We ran HSE06 on ordered Mg0.5Hg0.5F2 (space group P2_1/c, no. 14) and found that its computed bandgap energy is 4.25 eV.
When CdSc3N (space group Pm-3m, no. 221) is calculated with r²SCAN, the computed bandgap energy is 0.00 eV.
We ran HSE06 on BiYO3 (space group R3c, no. 161) and found that its computed bandgap energy is 4.47 eV. As measured, BiYO3 (defective fluorite-type cubic, Fm-3m) has a smallest direct gap of 3.6 eV (film, spectroscopic ellipsometry and optical transmission).
We ran HSE06 on ZrPbO4 (space group I4_1/a, no. 88) and found that its computed bandgap energy is 2.97 eV.